Crystal; Space group; Case; experimental value; Method; Remark; Result
luzonite-type Al₀.₂₅Ga₀.₇₅As; -; -; -; PW91; -; formation enthalpy -0.39 eV atom⁻¹
GaSe; P-6m2; sheet, 1 layer; -; DFT (LDA); doubtful: it includes the strain energy of another functional's geometry; formation enthalpy -0.52 eV atom⁻¹
Hf2SSe3; P3m1; Br substituting for S, 1 in 4; -; PBE+D3(BJ); -; calculated energy of the lowest unoccupied state relative to the highest occupied state 0.000 eV
MnNiAgGa; P4mm; (110) surface, 4.0 Å film; -; DFT (PBE); -; net magnetic moment μ 1.03 μB/atom
HfZr₂N₃; No. 71; (010) surface plane, slab thickness = 9.1 Å; -; DFT (r2SCAN); -; D(E) averaged from about 0.2 eV below to about 0.2 eV above EF 0.416 states/eV per atom
Rb₃AuO₂; No. 167; neutral Rb vacancy, 24-atom supercell; -; PBEsol+D3(BJ); -; "calculated largest spacing between adjacent energy levels near the Fermi level 1.894 eV; calculated energy of the lowest unoccupied state relative to the highest occupied state 0.000 eV"
Sr₂ZrSnO₆; No. 225; -; -; rigid-ion Morse (force field); -; average volume per atom 13.9 Å^3/atom
ordered Ta₀.₇₅Nb₀.₂₅AsP; No. 8; -; -; DFT (PBEsol); -; "mass per unit volume 8.800 g/cm³; average nearest-neighbour interatomic distance 2.514 Å; lattice parameter a 9.108 Å; b 3.313 Å; lattice parameter c 13.35 Å; angle β between the conventional lattice vectors a and c 96.92 °"
Pt₁₀AuAlAsP; No. 25; -; -; DFT (PBE); -; formation enthalpy -0.33 eV atom⁻¹
Ca₃In₂As₄; No. 58; -; a = 6.595 Å (crystal structure determination, on the paper's own axes); DFT (PBEsol); -; "lattice parameter a 6.517 Å; b 16.04 Å; lattice parameter c 4.326 Å"
nickel germanide; -; thin film exposing the (010) face, thickness ≈ 10 Å, Pt substituted for the outermost Ni; -; DFT (PBE); -; D(E) averaged from about 0.2 eV below to about 0.2 eV above EF 0.354 states/eV per atom
Nb₂Rh₅Cu₂Al₅; No. 99; -; -; optB88-vdW; -; D(E) averaged from about 0.4 eV below to about 0.4 eV above EF 0.449 states/eV per atom
2H-tungsten ditelluride; No. 194; freestanding sheet, layer number N = 1; -; DFT (PBE); -; ionisation energy 4.68 eV
beta-tin silicon; No. 141; (001) surface plane, slab thickness = 22.4 Å; Si (Fd-3m): surface energy 1.24 J/m²; SevenNet-0 (machine-learned potential); -; surface energy 0.63 J m-2
tetragonal dimanganese arsenide; -; -; ordered moment 3.5 μB (Cu2Sb (C38) type, for Mn, 298 K, B site, neutron diffraction); DFT (r2SCAN); -; "D(E) averaged from about 0.2 eV below to about 0.2 eV above EF 0.682 states/eV per atom; spin polarization near EF -21.16 %; highest spin moment of any atom 3.604 Bohr magnetons"
ordered In₀.₅Al₀.₅As₀.₇₅Sb₀.₂₅; No. 25; -; -; DFT (LDA); -; average volume per atom 26.3 Å^3/atom
SnSi₂; No. 164; P on the Si site (next to 1 Si and 3 Sn), 1 out of 16; -; DFT (PBE); -; calculated energy of the lowest unoccupied state relative to the highest occupied state 0.000 eV
LuRh₃B₂; No. 191; -; -; DFT (PBE); -; D(E) averaged from about 0.4 eV below to about 0.4 eV above EF 0.376 states/eV per atom
nickel monoaluminide; No. 166; (10-10) surface plane, slab thickness = 5.5 Å; -; r²SCAN+rVV10; -; D(E) averaged from about 0.2 eV below to about 0.2 eV above EF 0.687 states/eV per atom
MnPdNiAl; P4mm; (110) surface, 6.3 Å film; -; DFT (PBE); -; "D(E) averaged from about 0.2 eV below to about 0.2 eV above EF 0.471 states/eV per atom; spin polarization near EF -9.82 %; highest spin moment of any atom 3.821 Bohr magnetons"
ScYAlN3; P3m1; (11-20) surface, 9.5 Å film; -; DFT (LDA); -; ionisation energy 3.43 eV
natrite (sodium carbonate); -; B on the C site, with 12.5% boron; -; HSEsol; -; "calculated largest spacing between adjacent energy levels near the Fermi level 4.426 eV; calculated energy of the lowest unoccupied state relative to the highest occupied state 1.442 eV; total magnetization of the cell 1 Bohr magnetons; highest spin moment of any atom 0.277 Bohr magnetons"
Al₃BiAsSb; No. 156; Pb on the Al site (next to 1 As and 3 Sb), 1 out of 12; -; TPSS; doubtful: the moment doesn't fit the electron count, so bands are partly filled on this k-mesh; calculated energy of the lowest unoccupied state relative to the highest occupied state 0.000 eV
ordered Ge₀.₅Si₀.₅O₂; No. 113; (001) surface plane, slab thickness = 16.7 Å; -; DFT (PBEsol); -; ionisation energy 6.37 eV
PtTe; No. 166; freestanding sheet, 3-layer slab; -; DFT (LDA); -; D(E) averaged from about 0.2 eV below to about 0.2 eV above EF 0.492 states/eV per atom
Ti4CN3; C2/m; (010) surface, 6.0 Å film; -; DFT (PBEsol); -; D(E) averaged from about 0.2 eV below to about 0.2 eV above EF 0.513 states/eV per atom
Pd₄Co₂Si₃; No. 38; (010) surface plane, slab thickness = 20.6 Å; -; DFT (PBE); -; net magnetic moment μ 0.12 μB/atom
Sn2GeSeTe2; P3m1; (11-20) surface, 4.3 Å film; -; DFT (LDA); -; electron affinity 3.89 eV
CoNi₂Si₃Ge₃; No. 44; -; -; rSCAN; -; D(E) averaged from about 0.4 eV below to about 0.4 eV above EF 0.242 states/eV per atom
RhPtAl2; P4/mmm; (110) surface, 6.6 Å film; -; DFT (PBE); -; "average nearest-neighbour interatomic distance 2.577 Å; slab thickness between the outermost nuclei 4.504 Å; smallest interatomic separation 2.496 Å"
Cd₃SSeTe; No. 156; -; -; SevenNet-0 (machine-learned potential); -; bulk modulus 41 GPa
wurtzite indium arsenide; -; -; InAs (wurtzite, P63mc): band gap 0.48 eV (nanostructure, 10 K, polarized photocurrent spectroscopy); HSEsol; -; calculated Eg^dir 0.337 eV